| Formula | Symmetry | System | Functional | Remark | Result | observed |
|---|---|---|---|---|---|---|
| RuPt | No. 187 | under an applied pressure of 2 GPa | AM05 | - | average volume per atom 14.0 Å³ per atom | - |
| Zn2InAl3O8 | Cm | -3% biaxial strain in the (100) plane | GGA-PBE | - | average volume per atom 10.4 Å³ per atom | - |
| SiO2 | P6322 | at 6 GPa | MACE-MPA-0 (machine-learned potential) | without LO-TO splitting | highest optical phonon frequency at Γ 1283 cm⁻¹ | SiO2 (rutile (stishovite), P42/mnm) at ambient pressure: highest zone-centre phonon = 967 cm⁻¹ (Raman scattering) |
| NaInSnO4 | Pmc21 | - | HSEsol | - | computed E$_{g}$ (direct) 3.251 eV | - |